Mn₆GaAgN₂ in #225
functional: LDA
degree of spin polarisation around EF: 14.76 %

CrVAs₂Cl₂ in #187, uniaxial strain ∥ [112̄0]: +1%
functional: rev-vdW-DF2
degree of spin polarisation around EF: 27.29 %
longitudinal stress in uniaxial tension (+) or compression (−): 1.004 GPa

NbTi₂O₆ in #164
functional: PBE
degree of spin polarisation around EF: 93.21 %
maximum local spin moment: 0.264 Bohr magnetons

cubic SRO
functional: LDA
degree of spin polarisation around EF: 8.52 %
maximum local spin moment: 0.510 Bohr magnetons
ΔE relative to I4/mcm: 23.35 meV/atom
measured: SrRuO3 (Pnma): ordered moment 1.4 μB (for Ru, neutron powder diffraction)